DFT results

Within PBE+U, Gd2AuGeSi2 (space group #69) is found to have an average volume per atom of 20.9 Å^3/atom.

Within CHGNet 0.3.0+D3(BJ) (machine-learned potential), MoSSe (space group #187) (remark: without LO-TO splitting) is found to have a highest phonon wavenumber at q = 0 (without LO–TO splitting) of 403 cm-1. Measurements on MoSSe (P3m1) find a highest zone-centre phonon of 442 cm⁻¹ (film, 1 layer, 10 K, Raman).

PdAuAgIn (space group #216) was studied in DFT (LDA), where its lattice parameter a equals 6.421 Å, its crystallographic density D_x equals 13.20 g/cm3, its average nearest-neighbour interatomic distance equals 2.780 Å, its minimum first-shell coordination distance d_min of Ag equals 2.780 Å and its longest Ag–neighbour distance in the first coordination sphere equals 2.780 Å.

Within EAM (force field), Fe8Co7Ni (space group #123) ((001) in-plane biaxial strain of -2%) is found to have an average volume per atom of 11.3 Å^3/atom.